With r2SCAN+rVV10, we obtain for CrWCN (Pmm2, no. 25) a near-Fermi-level density of states (DOS, window half-width ≈ 0.4 eV) of 0.371 states/eV per atom.
With SevenNet-l3i5 (machine-learned potential), we obtain for a (010) slab of PdNiSi₂ (Pmn2₁, no. 31) (film 16.1 angstroms in thickness) a specific surface energy of 1.25 J/m2.
With HSE06@PBE, we obtain for a (110) film of InP (about 10 Å thick, with As for the outermost P) an EA of 3.75 eV.
Calculations on a freestanding sheet of 2H-SnS₂ (P3̄m1, no. 164) (layer count 3) with optB88-vdW yield an ionization energy of 6.76 eV. In the lab, SnS2 (P-3m1) shows an ionisation energy of 6.54 eV.
Calculations on a (0001) slab of hcp Cu (film 6.2 angstroms in thickness) with PBE+D3 yield a work function Φ of 4.37 eV. Experimentally, Cu (Fm-3m) has a work function of 4.65 eV (clean metal electrode).
Calculations on a (110) slab of tetragonal ZnF₂ (film 10.2 angstroms in thickness) with TPSS yield an EA of 4.69 eV.
Calculations on a Cd atom occupying a Zn lattice site (CdZn) (next to 3 S and 1 Se) in ordered ZnS₀.₅Se₀.₅ (P3m1, no. 156) (site fraction 1/18) with DFT (PBEsol) yield an a-axis length of 3.897 Å, a c of 6.400 Å, an average distance from the dopant site to its 4 nearest neighbors of 2.534 Å and a volume change per atom of 1.390 %.
With DFT (PBEsol), we obtain for Bi substituting for S in a sheet of Al2SeS (1 in 8) (remark: doubtful) an ionization energy of 5.41 eV.
Calculations on marcasite-type NiSb₂ with r2SCAN meta-GGA yield a near-Fermi-level density of states (DOS, window half-width ≈ 0.2 eV) of 0.397 states/eV per atom.
Calculations on a neutral Mg-on-Zn antisite in MgZnO2 (P-4m2) (32-atom cell, from the pure elements) with optB88-vdW (remark: doubtful: it includes the strain energy of another functional's geometry) yield a formation energy E_f of -2.30 eV.
With rev-vdW-DF2, we obtain for a freestanding sheet of SnO₂ (P6₃mc, no. 186) (layer count 5) (remark: doubtful) an EA of 6.93 eV. Experiment gives SnO2 (P42/mnm) an electron affinity of 4.8 eV.
Calculations on SrCaTiSnO6 (Pmmm) with BLYP yield an enthalpy of formation of -2.74 eV/atom.
Calculations on InAl₄P₃As₂ (Imm2, no. 44) with DFT-LDA (remark: doubtful) yield a conduction-band effective mass of 0.37 m0.
With PET-OMAD-S+D3(BJ) (machine-learned potential), we obtain for WMo₂Si₆ (C222, no. 21) an enthalpy of formation of -0.64 eV/atom.
With DFT (PBE), we obtain for the (001) surface of Y2CdZrO6 (P21/c) (8.6 Å film) a specific surface energy of 1.16 J/m2.
Calculations on the neutral Si self-interstitial (Siᵢ) in Co₄NiSi₁₀ (P1̄, no. 2) (calculated in a cell of 30 atoms) with DFT (PBE) yield a maximum atomic displacement in the host lattice of 1.951 Å.
Calculations on ordered PbSe₀.₈Te₀.₂ (R3̄m, no. 166) with PET-OMat-S (machine-learned potential) yield a volume per atom of 31.1 Å³ per atom.
Calculations on ordered PdSi₀.₂₅Ge₀.₇₅ (P2₁/m, no. 11) with PET-OMat-S (machine-learned potential) yield a compression modulus of 127 GPa.
Calculations on HfZrSi₂O₈ (I4̄, no. 82) with PW91 yield a calculated E_g of 4.09 eV.
Calculations on a (010) slab of SiO₂ (Pna2₁, no. 33) (film 17.8 angstroms in thickness) with DFT-LDA yield a calculated E_g of 4.32 eV. In experiments on bulk SiO2 (phase not stated), the band gap is 9.0 eV (300 K).
With HSE06@PBE, we obtain for a (100) slab of ordered Ge₀.₅Si₀.₅O₂ (P4̄2₁m, no. 113) (film 8.6 angstroms in thickness) an ionization energy of 9.81 eV.
Calculations on a substitutional Ga dopant (GaC) in C (I4₁/amd, no. 141) (biaxial ε_∥ = -1% on (001), doping level 1/32) with RPBE (remark: doubtful: it includes the strain energy of another functional's geometry) yield an energy of substitution of 8.99 eV.
Calculations on Li₃Al₂GaS₆ (C2, no. 5) with PBE+D3(BJ) yield a hole effective mass (harmonic mean over directions) of 0.568 m0, a VRH shear modulus G of 20.77 GPa, a modulus of elasticity (Hill average) of 50.23 GPa, a maximum zone-centre vibrational frequency of the computational cell of 546.6 1/cm and a ΔH_mix relative to LiAlS₂ (P4̄m2) and LiGaS₂ (P4̄m2) of 1.257 meV/atom.
Calculations on the neutral In self-interstitial (Inᵢ) in GaIn₅N₆ (P3m1, no. 156) (36-atom supercell, referenced to the pure elements) with revPBE+D3(BJ) (remark: doubtful: it includes the strain energy of another functional's geometry) yield a formation energy E_f of 3.73 eV.
With MACE-MPA-0 (machine-learned potential), we obtain for MoCo₂B₄ (Immm, no. 71) a volume per atom of 8.2 Å³ per atom. As measured, it has a volume of 8.34 Å³/atom (diffraction).
With DFT (PBEsol), we obtain for HfNbCN (P4/mmm, no. 123) an a-axis length of 3.183 Å, a c of 4.446 Å, a ρ_calc of 10.97 g/cm3, a mean nearest-neighbour (NN) spacing of 2.223 Å and an avg. distance from N to its 6 NNs of 2.241 Å.
With DFT (PBE), we obtain for a (110) surface slab of CuSn₄ (thickness ≈ 8 Å, Au substituted for the outermost Sn) a work function Φ of 4.09 eV.
With HSE06@PBE, we obtain for a (110) slab of SnS (Pnma, no. 62) (film 9.4 angstroms in thickness) a calculated E_g of 1.12 eV. In experiments on bulk SnS (Pnma), the band gap is 1.1 eV.
With r2SCAN+D3(BJ)-ATM, we obtain for a neutral Mo vacancy (12-fold site) in Mo3Al8 (C2/m) (33-atom cell) a near-Fermi-level density of states (DOS, window half-width ≈ 0.4 eV) of 0.209 states/eV per atom.
With DFT (PBEsol), we obtain for a (001) slab of zabuyelite (Li₂CO₃) (film 8.7 angstroms in thickness) an EA of 0.70 eV.
Calculations on CaV2As2 (P-3m1) with DFT (PBE) yield an enthalpy of formation of -0.60 eV/atom.
With r2SCAN meta-GGA, we obtain for a (0001) slab of dhcp Al (film 4.6 angstroms in thickness) a mean nearest-neighbour (NN) spacing of 2.822 Å, a slab thickness d between the centres of the outermost atoms of 2.378 Å and a shortest nearest-neighbor distance of 2.822 Å.